First-principles data

MACE-MPA-0 (machine-learned potential) gives KLaSi₄ (Pmmm) ((100) biaxial strain, ε = +2%) a cell volume per atom of 23.0 Å^3/atom.
PET-OMat-S+D3(BJ) (machine-learned potential) predicts that chalcopyrite lithium aluminum telluride has a cell volume per atom of 28.9 Å^3/atom.
LDA predicts that LiF (Fm-3m) (at 10 GPa) has a cell volume per atom of 6.8 Å^3/atom. In experiments on LiF (Fm-3m) at ambient pressure, the volume is 8.17 Å³/atom (diffraction).
MACE-MPA-0 (machine-learned potential) predicts that YNiO3 (R-3c) has a cell volume per atom of 11.0 Å^3/atom.
r²SCAN predicts that Hf₃Mo₃Sn₂ (R32) has a cell volume per atom of 18.8 Å^3/atom.
PET-OMat-S (machine-learned potential) predicts that NiCoB (Fmmm) has a cell volume per atom of 8.6 Å^3/atom.
GGA-PBE predicts that zinc blende ZnO (+0.8% axial strain in the [111] direction) has a cell volume per atom of 12.4 Å^3/atom. In experiments on unstrained ZnO (P63mc), the volume is 11.90 Å³/atom (298 K, diffraction).
LDA gives VTiSi₂ (Pmmm) a cell volume per atom of 13.1 Å^3/atom.